DFT results

[SevenNet-l3i5 (machine-learned potential)] CuPbAlAs2 (Pmmm) (remark: without LO-TO splitting): maximum zone-center phonon frequency (no LO-TO splitting) = 262 cm-1
[SevenNet-0 (machine-learned potential)] Ba3Zr2NbO9 (P4/mmm): volume = 15.1 Å^3/atom
[revPBE] Sc2V (P-6m2, hexagonal): magnetization M = 0.26 μB per atom
[DFT-PBE] Na2TaNbO6 (R3, rhombohedral), (0001)-plane biaxial strain: -3%: cell length a = 5.377 angstrom, lattice parameter c = 14.15 angstrom, density ρ = 5.845 g/cm^3, average nearest-neighbor distance = 1.988 angstrom, minimum first-shell coordination distance d_min of Ta = 1.906 angstrom, longest Ta bond length in the first coordination shell = 2.089 angstrom
[DFT-PBEsol] TaNb2P3 (P-6m2, hexagonal): calculated band gap = 0.00 eV
[DFT-PBEsol] As4SeS (Pc, monoclinic): D(E) averaged from about 0.4 eV below to about 0.4 eV above E_F = 0.353 states/eV per atom
[PET-MAD-S 1.6 (machine-learned potential)] AlGa3P4 (P-43m), +1.2% biaxial strain in the (001) plane: volume = 20.6 Å^3/atom
[DFT-PBEsol] NbN (Fm-3m): volume = 10.5 Å^3/atom [experiment: volume = 10.57 Å³/atom (diffraction)]
[DFT-PBE] La2FeBiO6 (R-3, rhombohedral) (remark: not the ground state): G_H = 39.08 GPa, Young's modulus (Voigt–Reuss–Hill average) = 104.1 GPa, elastic constant C11 = 213.3 GPa, elastic constant C12 = 100.0 GPa, elastic constant C13 = 47.89 GPa, elastic constant C33 = 143.7 GPa
[DFT-PBEsol] barium antimonate (P-31m, trigonal) (remark: without LO-TO splitting): maximum zone-center phonon frequency (no LO-TO splitting) = 643 cm-1
[PET-MAD-S 1.6 (machine-learned potential)] CdF2 (P42/mnm): ΔE relative to P6222 = -303.6 meV atom⁻¹
[DFT-r2SCAN] SnSiO4 (F-43m, cubic): calculated band gap = 3.79 eV